First-principles data

compound	symmetry	system	theory	atomic volume [Å^3/atom]	observed
PbMgSSe	P-6m2	-	LDA	30	-
rock salt tin monotelluride	Fm-3m	-	r²SCAN	32	volume 31.55 Å³/atom (diffraction)
orthorhombic Cu<sub>4</sub>GeSiSb<sub>4</sub>	Amm2	-	PBE	21	-
trigonal MnNi<sub>4</sub>Co<sub>5</sub>	P3m1	+1.5% uniaxial strain along [1-100]	MEAM (force field)	11	-
cubic Sn<sub>7</sub>Ge	P-43m	-1.5% biaxial strain in the (110) plane	PET-OMAD-S (machine-learned potential)	33	-
cubic InN (indium(III) nitride)	F-43m	-	PET-OMat-S (machine-learned potential)	16	InN (P63mc): volume 15.39 Å³/atom (diffraction)
PbSnSTe	Pmm2	+3% biaxial strain in the (001) plane	MACE-MPA-0 (machine-learned potential)	33	-
w-aluminum nitride	-	+2.4% uniaxial strain along [11-20]	WC	11	unstrained AlN (P63mc): volume 10.43 Å³/atom (diffraction)
rhombohedral Li<sub>2</sub>Cd<sub>2</sub>NAs	R3m	at 10 GPa	PBEsol	14	-
cubic RbSnBr<sub>3</sub> (rubidium tin bromide)	Pm-3m	at 2 GPa	PET-OMat-S (machine-learned potential)	37	-
orthorhombic AlB<sub>2</sub>N<sub>3</sub>	Fmm2	-	LDA	10	-
InGa2AlO6	R3	-	PBEsol	10	-
cesium hexaiodostannate(IV) double perovskite	-	-	PBEsol	43	volume 43.67 Å³/atom (293 K, diffraction)
orthorhombic CdSb (cadmium antimonide)	Pbca	-1% biaxial strain in the (010) plane	PBE	30	unstrained CdSb (Pbca): volume 28.46 Å³/atom (diffraction)
cubic lead titanium oxide	Pm-3m	started as Pmmm	r²SCAN	12	PbTiO3 (P4mm): volume 12.66 Å³/atom (90 K, diffraction)
VSiCSn	R3m	-	rev-vdW-DF2	16	-
In4PSb3	Cm	-	PBEsol	32	-
HgZnO2	R3m	-	PBEsol	14	-
HfO2	P42/nmc	-	AM05	11	HfO2 (P21/c): volume 11.53 Å³/atom (diffraction)
tetragonal SnBi<sub>2</sub>Te<sub>4</sub>	I-4m2	+0.5% uniaxial strain along [001]	rev-vdW-DF2	37	-
CsCl-type thallous iodide	-	-	SevenNet-l3i5 (machine-learned potential)	39	volume 36.99 Å³/atom (diffraction)
trigonal In<sub>2</sub>PSb	P3m1	-	PBE	31	-
titania-II	-	+1.5% biaxial strain in the (010) plane	Buckingham (force field)	10	unstrained TiO2 (P42/mnm): volume 10.39 Å³/atom (300 K, diffraction)
artroeite (H<sub>2</sub>PbAlO<sub>2</sub>F<sub>3</sub>)	-	+2.4% biaxial strain in the (001) plane	CHGNet 0.3.0 (machine-learned potential)	12	unstrained H2PbAlO2F3 (P-1): volume 11.03 Å³/atom (diffraction)